{"formula": "B20 ruthenium monosilicide", "case": "at 6 GPa", "xc": "DFT-PBEsol", "lowest optical phonon at the zone centre (negative if imaginary) [cm⁻¹]": 168.3}
{"formula": "tetragonal Sr₂HfZrO₆", "sg": "P4/mbm", "case": "+2.4% biaxial strain in the (001) plane", "xc": "DFT-PBE", "remark": "doubtful", "hole mass (harmonic mean over directions) [m_e]": 2.232}
{"formula": "SnGeS₂Se₂", "case": "free-standing 2D crystal", "xc": "DFT-HSE06", "remark": "doubtful", "electron affinity [eV]": 5.57}
{"formula": "B2 NiGa", "sg": "Pm3̄m", "case": "on the lattice of NiAl", "xc": "PET-OMat-S (machine-learned potential)", "bulk modulus [GPa]": 170}
{"formula": "trigonal MgZnPI", "sg": "P3m1", "case": "at 2 GPa", "xc": "DFT-PBE", "electron effective mass [m_e]": 0.20}
{"formula": "rhombohedral octalithium plumbate", "sg": "R3̄", "xc": "MACE-MPA-0 (machine-learned potential)", "volume [Å³/atom]": 9.6, "lab value": "volume = 9.24 Å³/atom (diffraction)"}
{"formula": "trigonal MoSiC₂", "sg": "P3m1", "case": "+3% biaxial strain in the (10-10) plane, other dimensions held", "xc": "DFT-r2SCAN", "mean distance to the nearest neighbour [Å]": 1.966, "shortest distance from Si to its first shell of neighbours [Å]": 1.903, "longest distance from Si to its first shell of neighbours [Å]": 2.006}
{"formula": "cubic dicopper oxide", "sg": "Pn3̄m", "xc": "MACE-MPA-0 (machine-learned potential)", "bulk modulus [GPa]": 115, "lab value": "bulk modulus = 110 GPa (cuprite, low-temperature limit)"}
{"formula": "monoclinic Fe₂CoNi", "sg": "Cm", "xc": "DFT-PBE", "magnetic moment [μB/atom]": 1.85}
{"formula": "monoclinic Au₄InSn", "sg": "C2", "xc": "PET-MAD-S 1.6 (machine-learned potential)", "remark": "doubtful; without LO-TO splitting", "highest zone-center phonon [cm-1]": 128}
{"formula": "cubic platinum", "sg": "Fm3̄m", "case": "-0.8% biaxial strain in the (001) plane", "xc": "GFN1-xTB (tight binding)", "volume [Å³/atom]": 17.2, "lab value": "unstrained Pt (Fm-3m): volume = 15.08 Å³/atom (diffraction)"}
{"formula": "zinc-blende GaSb", "sg": "F-43m", "xc": "DFT-r2SCAN", "remark": "without LO-TO splitting", "highest zone-center phonon [cm-1]": 225, "lab value": "highest zone-centre phonon = 225.6 cm⁻¹ (zinc blende, Raman scattering)"}
{"formula": "hexagonal Hf₄AlGeC₂", "sg": "P6̄m2", "case": "on the lattice of Ti4AlGeC2", "xc": "SCAN", "density of states within about 0.2 eV of the Fermi level [states/eV per atom]": 0.320}
{"formula": "monoclinic Cd₄SiS₆", "sg": "Cc", "case": "+3.6% shear strain between [010] and [100]", "xc": "DFT-PBEsol", "electron effective mass [m_e]": 0.18}
{"formula": "cubic MnZn", "sg": "Pm3̄m", "xc": "DFT-PBE", "remark": "doubtful", "mean Fermi velocity [10⁵ m/s]": 3.517}
{"formula": "GaAlSb2", "sg": "R3m", "xc": "PBE+D3(BJ)", "remark": "without LO-TO splitting", "highest zone-center phonon [cm-1]": 323}
{"formula": "monoclinic Si₅C₃", "sg": "Cm", "case": "-2.4% biaxial strain in the (001) plane, other dimensions held", "xc": "PET-OMat-S (machine-learned potential)", "energy relative to the unstrained cell [meV/atom]": 16.48, "mean in-plane stress, positive in tension [GPa]": -8.865}
{"formula": "zinc blende cadmium(II) selenide", "sg": "F4̄3m", "case": "at 6 GPa", "xc": "GW (G0W0@PBE)", "calculated band gap [eV]": 1.51, "lab value": "CdSe (sphalerite, F-43m) at ambient pressure: band gap = 1.7 eV (300 K, direct)"}
{"formula": "rhombohedral In₄AlP₂Sb₃", "sg": "R3m", "case": "+0.75% biaxial strain in the (0001) plane", "xc": "DFT-PBEsol", "lattice constant a [Å]": 4.401, "lattice constant c [Å]": 53.66, "density [g/cm³]": 5.057, "mean distance to the nearest neighbour [Å]": 2.653, "shortest distance from In to its first shell of neighbours [Å]": 2.536, "longest distance from In to its first shell of neighbours [Å]": 2.801}
{"formula": "monoclinic Ti₄Pt₃NiSi₈", "sg": "Pm", "case": "+1% uniaxial strain along [001]", "xc": "DFT-PBE", "lattice constant a [Å]": 5.776, "lattice constant b [Å]": 3.613, "lattice constant c [Å]": 11.84, "density [g/cm³]": 7.146, "mean distance to the nearest neighbour [Å]": 2.445, "shortest distance from Pt to its first shell of neighbours [Å]": 2.411}
{"formula": "monoclinic KNaH₄N₂", "sg": "Pm", "xc": "DFT-r2SCAN", "volume [Å³/atom]": 12.1}
{"formula": "tetragonal GeZrO₄", "sg": "P4̄m2", "xc": "HSE06@PBE", "calculated band gap [eV]": 2.33}
{"formula": "B2 TiAu", "xc": "RPBE", "density of states within about 0.2 eV of the Fermi level [states/eV per atom]": 1.093, "spin polarisation near the Fermi level [%]": 27.33, "largest spin moment on one atom [μB]": 0.648, "lab value": "TiAu (Pmma): ordered moment = 0.15 μB (for Ti, at 2 K, by neutron diffraction, on a polycrystal)"}
{"formula": "HgTe", "sg": "P3221", "case": "-1.5% uniaxial strain along [1-100]", "xc": "DFT-PBEsol", "lattice constant a [Å]": 4.466, "lattice constant c [Å]": 10.22, "density [g/cm³]": 9.171, "mean distance to the nearest neighbour [Å]": 2.746, "shortest distance from Hg to its first shell of neighbours [Å]": 2.746, "longest distance from Hg to its first shell of neighbours [Å]": 3.113, "lab value": "unstrained HgTe (F-43m): density = 8.17 g/cm³"}